First-principles data

triclinic LiHg2Cl5 [P1] was studied in r2SCAN+rVV10, where its energy above the hull (EAH) equals 54 meV/atom, its cohesive energy E_c equals 2.32 eV/atom, its mass density equals 4.94 g/cc and its heat of formation with spin-orbit effects included equals -1.109 eV/atom.
orthorhombic CsNa2Y2(BO3)(PO4)2 [Cmcm] was studied in r2SCAN meta-GGA, where its B–O nearest-neighbor distance equals 1.37 Å, its P–O nearest-neighbor distance equals 1.54 Å, its Y–O nearest-neighbor distance equals 2.25 Å, its Na–O nearest-neighbor distance equals 2.32 Å and its Cs–O nearest-neighbor distance equals 3.28 Å.
As measured, ZrGe2 (Cmcm) has a volume of 17.78 Å³/atom (diffraction). orthorhombic ZrGe2 [Fddd] was studied in r2SCAN meta-GGA, where its cell volume per atom equals 18.1 Å³ per atom.
orthorhombic TlCuNpS3 [Cmcm] was studied in r2SCAN shifted to the HSE06 gap, where its calculated absorption onset relative to the band gap equals 0.35 eV, its optical absorption edge at 10 μm⁻¹ (direct transitions only) equals 2.31 eV, its linear absorption coefficient (direct transitions, 589 nm) equals 2.4 per μm and its ideal PCE at 0.5 μm absorber thickness (direct transitions only) equals 17.7 %.
Within r2SCAN+rVV10, triclinic C15H12Cl2N2O2 [P-1] is found to have a H–N nearest-neighbor distance of 1.02 Å, a C–H nearest-neighbor distance of 1.08 Å, a C–O nearest-neighbor distance of 1.23 Å, a C–N nearest-neighbor distance of 1.29 Å, a smallest carbon–carbon separation d_min of 1.38 Å and a C–Cl nearest-neighbor distance of 1.73 Å.
Within r2SCAN meta-GGA, tetragonal MgTi2Co2Ir2Al [P-4m2] is found to have an Ir–Al nearest-neighbor distance of 2.59 Å, a Ti–Co nearest-neighbor distance of 2.59 Å, a Ti–Ir nearest-neighbor distance of 2.59 Å and a Mg–Co nearest-neighbor distance of 2.63 Å.
triclinic Mn3Cr2Sn(PO4)6 [P1] was studied in r2SCAN+U, where its total magnetic moment per atom equals 0.00 Bohr magnetons per atom.
Within r2SCAN meta-GGA, tetragonal Tl2AgPdF6 [I4/m] is found to have a Pd–F nearest-neighbor distance of 2.04 Å, an Ag–F nearest-neighbor distance of 2.25 Å and a Tl–F nearest-neighbor distance of 2.97 Å.
orthorhombic La2Ni5Ga4 [Fmmm] was studied in r2SCAN meta-GGA, where its number of 5d electrons per lanthanum atom in filled states equals 2.2, its occupied La 5d band centre relative to E_F equals -2.71 eV, its number of 4f electrons per lanthanum atom in filled states equals 0.2, its occupied La 4f band centre relative to E_F equals -1.84 eV, its number of 3d electrons per nickel atom in filled states equals 8.9 and its occupied Ni 3d band centre relative to E_F equals -2.02 eV.
tetragonal Ba2AgZn4Al3 [P-4m2] was studied in r2SCAN meta-GGA, where its average Bader volume per Ba atom equals 26.6 Å³, its average Bader volume per Ag atom equals 23.7 Å³, its average Bader volume per Zn atom equals 23.0 Å³ and its average Bader volume per Al atom equals 19.5 Å³.
Within r2SCAN+rVV10, the 119Sn Mössbauer spectrum of monoclinic Ag5Sn2Te7 [C2] is found to have a tin isomer shift referenced to SnO2 or CaSnO3 of 2.01 mm/s, a quadrupolar splitting for Sn of -0.64 mm/s, an electric field gradient V_zz at Sn of 7.67 ×10²¹ V/m² and an EFG asymmetry parameter η at the Sn site of 0.10.
Within r2SCAN+U+rVV10, hexagonal RbVBr3 [P6_3/mmc] is found to have an electric field gradient V_zz at Rb of 1.49 ×10²¹ V/m², an EFG asymmetry parameter η at the Rb site of 0.00, a size of the Rb NMR quadrupolar coupling C_Q of 4.80 MHz, a highest Rb NQR frequency of 2.40 MHz, an electric field gradient V_zz at V of -0.26 ×10²¹ V/m² and an EFG asymmetry parameter η at the V site of 0.03.
triclinic C17H15N3S2 [P-1] was studied in r2SCAN+rVV10 shifted to the HSE06 gap, where its optical absorption edge at 1 μm⁻¹ (direct transitions only) equals 3.78 eV, its calculated absorption onset relative to the band gap equals 0.01 eV, its optical absorption edge at 10 μm⁻¹ (direct transitions only) equals 3.87 eV, its linear absorption coefficient (direct transitions, 589 nm) equals 0.00 per μm and its ideal PCE at 0.5 μm absorber thickness (direct transitions only) equals 0.3 %.
Within HSE06 hybrid DFT, CsRbCd2Sb2 [P4mm] is found to have a calculated band gap of 0.00 eV.
Within r2SCAN meta-GGA, hexagonal SrIrGa [P-6m2] is found to have a number of 5d electrons per iridium atom in filled states of 8.4, an occupied Ir 5d band centre relative to E_F of -2.22 eV, a number of 4s electrons per gallium atom in filled states of 1.4, an occupied Ga 4s band centre relative to E_F of -6.82 eV, a number of 4p electrons per gallium atom in filled states of 2.3 and an occupied Ga 4p band centre relative to E_F of -2.90 eV.
rhombohedral La3YSc3Se8 [R-3m] was studied in r2SCAN+rVV10, where its calculated band gap equals 0.00 eV.